Compound & Space group & Functional & Volume [A^3/atom] & measured \\
\hline
vysotskite (PdS) & No. 84 & HSE06 & 17 & volume = 17.08 Å³/atom (diffraction) \\